Crystal, Symmetry, System, observed, Theory, Remark, Result
InPd2, P63/mmc, -, -, DFT (LDA), -, average DOS within approximately ±0.2 eV of the Fermi level 0.344 states/eV per atom
CdZnTe2, P3m1, -0.5% biaxial strain in the (0001) plane, -, r2SCAN0, -, calculated minimum direct band gap 2.494 eV
Ge3Si5, Amm2, (100) plane strained biaxially by +1%, -, GFN1-xTB (tight binding), doubtful: the gap is so narrow that the bands may be crossed or inverted, calculated electronic band gap 0.0 eV
GaAs, -, (001) plane strained biaxially by -0.75%, unstrained GaAs (F-43m): volume 22.59 Å³/atom (diffraction), GFN1-xTB (tight binding), -, average volume per atom 24 Å³ per atom
YBe2N2Cl, P-6m2, "+1.6% equibiaxial strain in (0001), other strain components zero", -, GLLB-SC, doubtful, directionally averaged hole effective mass (harmonic mean) 1.466 m₀
Ti2Zr2Si3Ge, Pm, (100) plane strained biaxially by +2.4%, -, DFT-PBE, -, calculated electronic band gap 0.0 eV
cubic HfPbO3, Pm-3m, -, -, CHGNet 0.3.0 (machine-learned potential), without LO-TO splitting, top zone-centre optical mode 529 1/cm
GaScO3, C2/m, -, -, DFT-PBE, -, electron effective mass 0.45 m₀
Co6ZrGe3Si3, P-6m2, at a pressure of 6 GPa, -, optB88-vdW, -, average DOS within approximately ±0.4 eV of the Fermi level 0.633 states/eV per atom
Ni7PtGe2Si6, Pm, (010) plane strained biaxially by +1.2%, -, DFT-PBEsol, -, average volume per atom 13 Å³ per atom
BiNbLi2O6, R-3, -, -, SevenNet-0 (machine-learned potential), -, average volume per atom 12 Å³ per atom
InYGeSiO7, P1, (001) plane strained biaxially by -1%, -, DFT-PBE, -, calculated minimum direct band gap 3.161 eV
Pb2SnSe2Te, I4mm, -1.5% uniaxial strain along [100], -, DFT-PBE, -, energy difference ΔE with respect to the unstrained lattice 1.114 meV/atom; uniaxial stress (tension positive) -0.748 GPa
In2GaAl2P5, Cm, -1% biaxial strain in the (010) plane, -, GFN1-xTB (tight binding), -, average volume per atom 23 Å³ per atom
GaInY2Se6, P-6m2, -, -, MACE-MPA-0+D3(BJ) (machine-learned potential), -, min. optical phonon freq. at Γ (imag. as negative) -85.54 1/cm
Ag3NiAl4, R3, -, -, PET-OMat-S (machine-learned potential), -, heat of formation -0.1 eV/atom
TiCoGe, P-62m, -, "a = 6.222, c = 3.727 Å (Fe2P type, hexagonal, X-ray diffraction)", DFT-PBEsol, -, unit-cell parameter a 6.087 Å; lattice parameter c 3.720 Å; D_calc 7.487 g cm⁻³; mean NN distance 2.438 Å
ScNb2VB4, P1, P1 order with 59% unlike pairs, -, revPBE, -, average DOS within approximately ±0.4 eV of the Fermi level 0.427 states/eV per atom
MnFe2, P-3m1, -, -, revTPSS, -, net magnetization 1.8 Bohr magnetons per atom
CuNaSe, P4/nmm, "ε_[110] = +1.2%, uniaxial", -, DFT-PBEsol, -, min. optical phonon freq. at Γ (imag. as negative) 46.07 1/cm
CrNbN2, P4/mmm, -0.8% uniaxial strain along [001], -, MACE-MPA-0 (machine-learned potential), -, average volume per atom 10 Å³ per atom
NbOI2, C2, "ε_[001] = -3%, uniaxial", -, MACE-MPA-0+D3(BJ) (machine-learned potential), -, min. optical phonon freq. at Γ (imag. as negative) 44.21 1/cm
Sr2SeSO6, Pm, -, -, DFT-PBE, -, directionally averaged hole effective mass (harmonic mean) 2.721 m₀
NbTa3C4, Pmmm, -, -, revTPSS, doubtful: it includes the strain energy of another functional's geometry, heat of formation -0.7 eV/atom